crystal	symmetry	system	method	result	experiment
NbNi	No. 63	-	DFT (LDA)	mean density of states in a window of roughly ±0.2 eV centred on EF 1.098 states/eV per atom; mean magnitude of the group velocity on the Fermi surface 2.746 10⁵ m/s	-
Li₂TlP	No. 225	-	DFT (r2SCAN)	atomic volume 18 Å³/atom	-
Rb₄Br₃I	No. 65	-	LC-ωPBE	atomic volume 44 Å³/atom	-
MoPt₂	No. 139	-	GAM	mean magnitude of the group velocity on the Fermi surface 1.956 10⁵ m/s; orientationally averaged unscreened plasma frequency 2.422 eV; Drude ħω_p (ab-plane component) 2.554 eV; c-axis Drude plasma frequency 2.135 eV; (ρλ)_avg over directions 26.15 10⁻¹⁶ Ω m²; in-plane ρλ product 25.15 10⁻¹⁶ Ω m²	-
A15 Ti₃Ir	-	-	DFT (PBEsol)	mean density of states in a window of roughly ±0.2 eV centred on EF 1.344 states/eV per atom	-
Cs₄Cu₄Te₃Se	No. 8	[100] axis strained by -4.5%, remaining dimensions unchanged	DD-r²SCANH	calculated Eg^dir 3.257 eV	-
CaNi₂Si	No. 59	-	DFT (PBEsol)	E_form -0.6 eV/atom	-
α-quartz SiO2	P3221	at 1.5 GPa	TPSS	atomic volume 13 Å³/atom	SiO2 (P3221) at ambient pressure: volume 12.56 Å³/atom (diffraction)